First-principles data

[DFT (PBE)] BaMgC2O6 [R-3c], at 12 GPa: V/N = 11 Å³ per atom [observed: BaMgC2O6 (R32) at ambient pressure: volume = 12.19 Å³/atom (diffraction)]
[vdW-DF-C09] Ba2ZrPbO6 [P4/mmm] (remark: doubtful: it includes the strain energy of another functional's geometry): ΔHf = -2.9 eV/atom
[DFT (PBEsol)] HfZrTi2Si4 [Pm], -0.5% biaxial strain in the (001) plane: near-Fermi-level density of states (DOS, window half-width ≈ 0.2 eV) = 0.300 states/eV per atom
[WC] TiW [Cmmm], uniaxially strained by -3% along [010]: near-Fermi-level density of states (DOS, window half-width ≈ 0.2 eV) = 1.391 states/eV per atom, average vF = 4.068 10⁵ m/s
[DFT (PBE)] TiHfCN [R3m]: V/N = 11 Å³ per atom
[DFT (PBEsol)] BN, atomically thin sheet, biaxial in-plane strain ε = +1.5%: electron affinity = 1.4 eV
[optB88-vdW] Ge2BiSbTe5 [R3m]: modulus of rigidity (Hill average) = 14.06 GPa, Young's modulus (Voigt–Reuss–Hill average) = 36.32 GPa, c11 = 61.46 GPa, c12 = 21.44 GPa, c13 = 17.22 GPa, c33 = 36.72 GPa
[DFT (r2SCAN)] ordered Zr0.8Ti0.2O2 [Immm] (remark: doubtful): me* = 2.19 m_0
[DFT (LDA)] SiC [P-6m2], (0001) plane strained biaxially by +2.4%: me* = 0.31 m_0 [observed: unstrained SiC (α, P63mc): electron mass = 0.6 m_e (averaged effective mass)]
[r2SCAN+D3(BJ)] AlB6N7 [Fmm2]: calculated band-gap energy = 3.7 eV
[DFT (PBE)] RuCuAl4 [I422], uniaxial ε_[110] = +1%, ε⊥ = 0: near-Fermi-level density of states (DOS, window half-width ≈ 0.2 eV) = 0.514 states/eV per atom, E(ε) − E(0) = 0.881 meV/atom, longitudinal stress in uniaxial tension (+) or compression (−) = 1.901 GPa
[PBE+D3(BJ)] ordered InSe0.5S0.5 [P-3m1], (0001) plane strained biaxially by +0.5%: a-axis lattice constant = 3.965 Å, unit cell dimension c = 16.34 Å, ρ_calc = 5.087 g/cm^3, average nearest-neighbor distance ⟨dNN⟩ = 2.596 Å, shortest S nearest-neighbour distance = 2.550 Å, maximum distance from S to its first-shell neighbors = 2.550 Å
[MACE-MPA-0 (machine-learned potential)] Sc2PbSnO6 [Pmn21]: modulus of rigidity (Hill average) = 61.50 GPa, Young's modulus (Voigt–Reuss–Hill average) = 160.9 GPa
[DFT (PBEsol)] GeTiO2Se [Pmm2] (remark: doubtful: the gap is so narrow that the bands may be inverted): me* = 0.18 m_0
[PET-OMat-S (machine-learned potential)] ordered Sr0.5Ca0.5Hf0.5Zr0.5O3 [F-43m], under an applied pressure of 6 GPa: V/N = 14 Å³ per atom
[PET-OMat-S (machine-learned potential)] HfCr2N3 [I4/mmm]: c44 = 50.64 GPa, Poisson's ratio νH in the Hill approximation = 0.288, longitudinal wave velocity of the polycrystalline aggregate = 6.087 km s⁻¹, transverse acoustic velocity vT in polycrystalline form = 3.321 km s⁻¹, θD from the mean sound velocity = 511.1 K